DFT results

magnesium gallium fluoride (MgGaF5) (space group C2/c, No. 15), under biaxial strain of -3.6% in the (100) plane
functional: G0W0+BSE
binding energy Eb of the lowest-energy direct exciton: 1.944 eV
spectral position of the lowest-energy bright exciton: 9.230 eV
index of refraction at 589 nm (excitons included): 1.413

rock-salt HgSe (space group Fm-3m), at 6 GPa
functional: LDA
N(E) within ~0.2 eV of EF: 0.495 states/eV per atom
average electron speed at the Fermi level: 7.421 10⁵ m/s

tetradymite-type Sb2SeTe2 (space group R-3m, No. 166), under biaxial strain of -1% in the (11-20) plane
functional: HSEsol
calculated energy band gap: 0.16 eV
measured: unstrained Sb2SeTe2 (R-3m): band gap 0.34 eV (296 K, optical transmission)

PtPd7 intermetallic (space group Cmmm, No. 65)
functional: v2-sregTM
N(E) within ~0.2 eV of EF: 2.093 states/eV per atom

In3AlRh2Au2Fe4Hf4 (space group Fmm2, No. 42)
functional: PBEsol
remark: doubtful
N(E) within ~0.4 eV of EF: 0.682 states/eV per atom
spin polarization near the Fermi level: -19.86 %
largest atomic spin magnetic moment: 1.747 Bohr magnetons

hafnium zirconium oxide (Hf3ZrO8) (space group Cc, No. 9)
functional: B3LYP
remark: doubtful: it includes the strain energy of another functional's geometry
energy relative to the Pm ordering: -0.148 meV/atom

V3Rh2Pt intermetallic (space group P4/mmm, No. 123)
functional: HSE06
lowest zone-center optical phonon frequency (negative if imaginary): 77.48 cm-1

CrCo4Ga3 intermetallic (space group P4/mmm, No. 123), external pressure of 12 GPa
functional: HSE06
total magnetic moment per atom: 0.62 μ_B/atom
measured: CoCr0.25Ga0.75 (alloy) at ambient pressure: saturation moment per atom 0.35 μB (0 K, quenched, bulk magnetic measurements)

LiNbIrAl (space group P4222)
functional: SevenNet-0 (machine-learned potential)
largest normal-mode wavenumber at the simulation cell's Brillouin-zone center: 485.4 cm-1
energy relative to the F-43m ordering: 171.8 meV/atom

CaSbO3 (space group C2/m)
functional: HSE06
density: 5.159 g/cc
average nearest-neighbour interatomic distance: 2.088 Å
unit cell dimension a: 9.855 Å
lattice parameter b: 5.786 Å
c: 5.720 Å
angle between the a and c axes of the conventional cell: 124.1 deg

Cr4FeCoAl6 intermetallic (space group Amm2, No. 38)
functional: PET-OMat-S (machine-learned potential)
remark: not the ground state; without LO-TO splitting
highest optical phonon frequency at Γ: 375 cm-1

TiIrCuAl5 intermetallic (space group P3m1, No. 156), under biaxial strain of +1% in the (0001) plane
functional: MVS
N(E) within ~0.2 eV of EF: 0.453 states/eV per atom

HgNiC6N6 (space group Fm-3m, No. 225)
functional: MACE-MPA-0 (machine-learned potential)
remark: without LO-TO splitting
highest optical phonon frequency at Γ: 2216 cm-1

ZrNi2Cd5 intermetallic (space group I4/mmm, No. 139)
functional: SOGGA
cell volume per atom: 17.2 Å^3/atom

Ir2Co3PtAl2 intermetallic (space group Pmmm, No. 47)
functional: PET-OMat-S (machine-learned potential)
cell volume per atom: 13.0 Å^3/atom

TiAl2 (space group I41/amd), +1.5% biaxial strain in the (001) plane, other dimensions held
functional: PBEsol
calculated energy band gap: 0.00 eV

Ge3Si3N8 (space group R3, No. 146), under uniaxial strain of -1.5% in the [0001] direction
functional: GLLB-SC
hole effective mass (harmonic mean over directions): 1.328 m_0

gamma-MoC (space group P-6m2), +1% uniaxial strain along [1-100]
functional: BEEF-vdW
N(E) within ~0.2 eV of EF: 0.221 states/eV per atom
average electron speed at the Fermi level: 5.461 10⁵ m/s
E_strain: 1.777 meV/atom
axial stress under uniaxial loading (tensile positive): 5.403 GPa

Pb4GeS2Se3 (space group R-3m, No. 166)
functional: PET-OMat-S (machine-learned potential)
modulus of rigidity (Hill average): 26.02 GPa
Young's modulus E in the Hill approximation: 66.04 GPa
elastic constant C11: 78.97 GPa
elastic constant C12: 24.10 GPa
elastic constant C13: 38.03 GPa
elastic constant C33: 71.47 GPa

wurtzite-stannite Cu2ZnGeS4 (space group Pmn21), -0.8% uniaxial strain along [010]
functional: HSEsol
calculated direct gap Eg,dir: 1.749 eV
measured: unstrained Cu2ZnGeS4 (Pmn21): smallest direct gap 2.38 eV (300 K, electrolyte electroreflectance)

Zr6NiGa2 (space group P-62m)
functional: PBEsol
cell volume per atom: 19.3 Å^3/atom

Zn4Cd2S5Se (space group P3m1, No. 156)
functional: r2SCANh
calculated energy band gap: 1.68 eV

Fe2Au6Li intermetallic (space group C2/m, No. 12)
functional: PBEsol
density: 15.56 g/cc
average nearest-neighbour interatomic distance: 2.647 Å
unit cell dimension a: 8.393 Å
lattice parameter b: 4.095 Å
c: 8.256 Å
angle between the a and c axes of the conventional cell: 102.0 deg

Nb5Pb intermetallic (space group Cmmm, No. 65)
functional: PBEsol
N(E) within ~0.2 eV of EF: 0.850 states/eV per atom